Simulation summary

anosovite-type tritantalum pentanitride | vdW-DF2 | a-axis lattice constant 3.934 Å | b-axis length 10.502 Å | unit cell dimension c 10.559 Å; vs experiment: a = 3.886, b = 10.212, c = 10.262 Å (diffraction, on the paper's own axes)
Ca2CuO3 (Immm) | r²SCAN | a-axis lattice constant 3.248 Å | b-axis length 3.774 Å | unit cell dimension c 12.142 Å; vs experiment: a = 3.259, b = 3.779, c = 12.239 Å (diffraction, on the paper's own axes)
hafnium silicide Hf3Si2 (No. 127) | OFR2 | a-axis lattice constant 6.979 Å | unit cell dimension c 3.632 Å; vs experiment: a = 7, c = 3.671 Å (U3Si2 type)
Heusler MnNi2Sn | GGA-PBEsol | a-axis lattice constant 5.963 Å; vs experiment: a = 6.048 Å (L2_1 (Heusler))